## hexagonal ordered AlSe0.5S0.5 in P-6m2, hexagonal, P-6m2 ordered phase, 0% dissimilar pairs
HSE06@PBE results
theoretical band-gap energy: 2.03 eV

## ScNbO4 in P-4m2
GW (G₀W₀@PBE) results
theoretical band-gap energy: 3.03 eV
experiment: ScNbO4 (monoclinic wolframite-type, P2/c): band gap = 4.8 eV (powder, UV-vis diffuse reflectance)

## monoclinic HfMgO12Sc6 in C2, monoclinic, biaxial ε_∥ = -1.5%, (001) plane
HSEsol results
theoretical band-gap energy: 5.23 eV

## trigonal Mg2O3Zn in P-3m1, trigonal, +1.5% biaxial strain in (0001), no Poisson relaxation
HSE06@PBE results
theoretical band-gap energy: 4.75 eV

## hexagonal AlB5N6 in P-6m2, hexagonal
HSEsol results
theoretical band-gap energy: 3.93 eV

## hexagonal GeS in P63/mmc, hexagonal
DFT-PBE results
theoretical band-gap energy: 0.00 eV
experiment: GeS (phase not stated): band gap = 1.65 eV (indirect, bulk)

## Ruddlesden-Popper Sr2SnO4 in I4/mmm, +2% biaxial strain in the (001) plane
HSE06@PBE results
theoretical band-gap energy: 4.24 eV
experiment: unstrained Sr2SnO4 (Cmce): optical gap = 4.6 eV (roughly, at an unstated temperature, by optical absorption)

## orthorhombic CaGeSr in Pnma, orthorhombic, using the SrCaSn cell parameters
DFT-PBE results
theoretical band-gap energy: 0.28 eV

## hexagonal ordered In0.5Ga0.5Se in P63mc, hexagonal
PW91 results
theoretical band-gap energy: 0.40 eV

## monoclinic C3HfN3Ti5 in Cm, monoclinic, biaxial ε_∥ = +2.4%, (100) plane
AM05 results
theoretical band-gap energy: 0.00 eV

## TiO2-II in Pbcn, -2% biaxial strain in the (100) plane
DFT (LDA) results
theoretical band-gap energy: 2.67 eV
experiment: TiO2 (Pbcn): band gap = 3.18 eV (powder, nanostructure, valence-loss EELS and UV-VIS diffuse reflectance)

## tetragonal Al2NiPt in P4/mmm, tetragonal, [010], [001] shear strain component = +1.12%
DFT (LDA) results
theoretical band-gap energy: 0.00 eV

## cubic FeLaNaO6Ta in F-43m, cubic
DFT-PBEsol results
theoretical band-gap energy: 0.00 eV

## rhombohedral GeN2Zn in R3m, rhombohedral, [11-20], [1-100] shear strain component = +2.25%
PBE+D2 results
remark: doubtful: the gap is so narrow that the bands may be crossed or inverted
theoretical band-gap energy: 0.02 eV
experiment: unstrained GeN2Zn (Pna21): band gap = 3.2 eV (powder, diffuse reflectance at room temperature)

## cubic perovskite AlO3Y
PBE0@PBE results
theoretical band-gap energy: 5.38 eV

## FeB-type CuLa
DFT-r2SCAN results
theoretical band-gap energy: 0.00 eV